Computed values

LDA predicts that Ga3Te2Se (space group Cm) has a CBM effective mass of 0.19 m₀.
r2SCAN+D3(BJ) predicts that FeOCl-type ZrNBr (remark: doubtful) has a CBM effective mass of 0.50 m₀.
LDA gives a nanosheet of 3R-MoSe2 (space group R3m) (layer number N = 1) a CBM effective mass of 0.55 m₀.
GLLB-SC gives Be4TeSe3 (space group P-43m) a CBM effective mass of 0.33 m₀.
GGA-PBEsol gives BaSrZrTiO6 (space group Pmm2) a CBM effective mass of 0.61 m₀.
MS2 predicts that Pb5S4Se (space group R-3m) (remark: doubtful) has a CBM effective mass of 0.14 m₀.
GGA-PBE gives HfTiS4 (space group P21212) (remark: doubtful) a CBM effective mass of 0.71 m₀.
LDA gives bismuthinite (Bi2S3) (space group Pnma) a CBM effective mass of 0.48 m₀. When Bi2S3 (Pnma) is measured, the electron mass is 0.76 m_e (polycrystal, 3.4e+19 carriers per cm³, 295 K).